DFT results

rock-salt hafnium nitride
functional: optB88-vdW
c$_{44}$: 113.0 GPa
Poisson's ratio (Voigt–Reuss–Hill average): 0.263
longitudinal sound speed in the polycrystalline material: 5.903 km/s
shear sound speed (polycrystalline): 3.349 km/s
Debye temperature from elastic constants: 490.9 K
experiment: C44 150 GPa (295 K, neutron scattering), Poisson's ratio 0.25 (cubic), Debye temperature 421 K (B1, calorimetric, computed per mole of metal atoms only, low-temperature specific heat)

LiZr (Pm$\bar{3}$m)
functional: PBEsol
c$_{44}$: 47.24 GPa
Poisson's ratio (Voigt–Reuss–Hill average): 0.330